DFT results

We ran hybrid DFT (HSE06) on the (010) surface of ScAlN2 (No. 59) (4.4 Å thin film) and found that its theoretical minimum vertical band gap is 2.790 eV.
When a 2D sheet of BiSbI6 (No. 149) (N = 2 layers) is calculated with PBE+D3(BJ), the theoretical minimum vertical band gap is 2.149 eV.
We ran DFT (PBEsol) on the (010) surface of Ge2N2O (Cmc21) (11.7 Å film) and found that its theoretical minimum vertical band gap is 1.612 eV.
Experiment gives bulk PtS (P42/mmc) an optical gap of 0.8 eV (300 K, direct). When the (101) surface of PtS (P42/mmc) (15.3 Å film) is calculated with PBE0@PBE, the theoretical minimum vertical band gap is 2.156 eV.
When a sheet of BiSbSe3 (R3m) (2 layers) is calculated with HSE06@PBE, the theoretical minimum vertical band gap is 0.700 eV.
Measurements on bulk GaSe (ε, P-6m2) find a smallest direct gap of 2.03 eV (single crystal, 300 K, from excitonic lineshape fit to absorption edge, E perpendicular to c, optical absorption). When a 2D sheet of GaSe (gallium monoselenide) (No. 187) (N = 4 layers) is calculated with PBE+D3(BJ), the theoretical minimum vertical band gap is 1.127 eV.
When BiSb5Se3Te6 (No. 8) is calculated with r²SCAN+rVV10, the theoretical minimum vertical band gap is 0.229 eV.
Experiment gives In0.5Al0.5P (zincblende random alloy, F-43m) a smallest direct gap of 2.6 eV (film, low-temperature optical absorption). When CuPt-ordered InAlP2 is calculated with PBE0@PBE, the theoretical minimum vertical band gap is 3.041 eV.